Calculated properties

| Formula | Symmetry | Case | experiment | Functional | Remark | Result |
|---|---|---|---|---|---|---|
| CoGe | R-3m | - | - | DFT (PBEsol) | - | volume 12.3 Å³/atom |
| ZrRuPtSi2 | I-4m2 | - | - | DFT (PBE) | without LO-TO splitting | maximum zone-center phonon frequency (no LO-TO splitting) 533 1/cm |
| Hf₃Ti₄N₇ | R-3m, no. 166 | - | - | DFT (PBE) | - | electronic DOS in a window of about ±0.4 eV centered on the Fermi energy 0.384 states/eV per atom |
| AlInO₃ | R3c, no. 161 | - | - | DFT (PBE) | - | computed minimum direct energy gap 2.432 eV |
| PtMoSe4 | - | sheet | - | LDA+SOC | - | electronic DOS in a window of about ±0.2 eV centered on the Fermi energy 0.780 states/eV per atom |
| TiBi₂S₆ | Fdd2, no. 43 | +1.5% biaxial strain parallel to (001) | - | DFT-LDA | doubtful: it relaxed to a cell whose proportions differ from the given one's by over 8% | strain-induced change in total energy 1.226 meV atom⁻¹; ⟨σ_∥⟩ (tension positive) 0.462 GPa |
| MgCu2HfTe4 | I-4 | - | - | PET-MAD-S 1.6 (machine-learned potential) | - | E_f -0.52 eV atom⁻¹ |
| Ge₃Si | P3m1, no. 156 | biaxially strained by -4.5% in the (0001) plane, cell otherwise fixed | - | DFT (PBE) | - | nearest-neighbor distance averaged over all atoms 2.371 Å; shortest Ge–neighbor distance in the first coordination shell 2.358 Å; longest Ge bond length in the first coordination shell 2.449 Å |
| galena (PbS) | - | - | band gap 0.41 eV (bulk) | GW (G0W0 from PBE) | - | computed VBM–CBM gap 0.60 eV |
| SiGe | Imm2, no. 44 | -1.5% biaxial strain parallel to (001) | - | DFT (PBEsol) | - | strain-induced change in total energy 4.794 meV atom⁻¹; ⟨σ_∥⟩ (tension positive) -2.298 GPa |
| SrFeCdBi | I4/mmm | - | - | MACE-MPA-0 (machine-learned potential) | without LO-TO splitting | maximum zone-center phonon frequency (no LO-TO splitting) 180 1/cm |
| ScIn2AlO6 | R3 | - | - | MACE-MPA-0 (machine-learned potential) | - | polycrystalline shear modulus in the Voigt-Reuss-Hill approximation 78.35 GPa; VRH-averaged elastic modulus E 203.3 GPa; elastic stiffness constant C11 300.3 GPa; elastic stiffness constant C12 136.0 GPa; elastic stiffness constant C13 100.6 GPa; elastic stiffness constant C33 247.1 GPa |
| Ta₂O₅ | Cmmm, no. 65 | -1% [010] uniaxial strain | unstrained Ta2O5 (Pmmm): volume 12.73 Å³/atom (diffraction) | DFT (PBE) | - | volume 14.0 Å³/atom |
| MgBi | P-6m2, no. 187 | - | - | PET-OMAD-S (machine-learned potential) | without LO-TO splitting | maximum zone-center phonon frequency (no LO-TO splitting) 207 1/cm |
| Ga₄P₃N | Cm, no. 8 | +2.4% biaxial strain parallel to (010) | - | GFN1-xTB (tight binding) | - | volume 20.9 Å³/atom |
| monoclinic ZnWO₄ | - | +1.5% shear, axes [100] and [010] | - | DFT (PBEsol) | - | m_e* 1.38 m_e |
| Ru₂Rh | C2/c, no. 15 | - | - | r2SCAN meta-GGA | - | shortest Ru–neighbor distance in the first coordination shell 2.647 Å; longest Ru bond length in the first coordination shell 2.711 Å |
| Ga₃InN₄ | P3m1, no. 156 | - | - | GFN1-xTB (tight binding) | - | volume 13.9 Å³/atom |
| Co₄MgPb | P-6m2, no. 187 | at 10 GPa | - | DFT (PBEsol) | - | lattice parameter along the a axis 4.203 Å; lattice parameter c 4.948 Å; ρ 10.25 g/cm3; nearest-neighbor distance averaged over all atoms 2.393 Å; mean first-shell distance at the Co site 2.649 Å |
| WMoTe₄ | - | two-dimensional structure | - | SevenNet-0 (machine-learned potential) | - | E_f -0.28 eV atom⁻¹ |
| CdMnSe2 | P3m1 | - | - | rSCAN | - | highest spin moment of any atom 4.424 μ_B |
| MgCd₂Te₃ | P3m1, no. 156 | - | - | DFT (PBEsol) | - | polycrystalline shear modulus in the Voigt-Reuss-Hill approximation 13.26 GPa; VRH-averaged elastic modulus E 35.80 GPa; elastic stiffness constant C11 61.63 GPa; elastic stiffness constant C12 31.37 GPa; elastic stiffness constant C13 27.15 GPa |
| B2 CoAl | Pm-3m, no. 221 | at 5 GPa | - | r2SCAN meta-GGA | doubtful | Fermi velocity averaged over the Fermi surface 3.076 10⁵ m/s |
| ZrNb3C4 | R-3m | +2% biaxial strain in the (0001) plane | - | optB88-vdW | - | electronic DOS in a window of about ±0.2 eV centered on the Fermi energy 0.341 states/eV per atom |